At the DFT (PBE) level, Sc2In2AlGaN6 (Cm) (1/1 SL) shows an electron band mass of 0.24 m₀.

According to MACE-MPA-0+D3(BJ) (machine-learned potential), strontium titanium oxide (SrTiO3) (P4mm) has an average volume per atom of 12.1 Å³/atom. Measurements on SrTiO3 (Pm-3m) find a volume of 11.85 Å³/atom (diffraction).

According to LDA+U, HfVO4 (Cmmm) (1/1 SL) has a net spin moment of 0.17 Bohr magnetons per atom.

At the DFT (PBE) level, hexagonal zinc telluride (P6_3mc) shows a direction-averaged hole mass m_h (harmonic mean) of 0.210 m₀. Experiment gives ZnTe (F-43m) a hole mass of 0.68 m_e.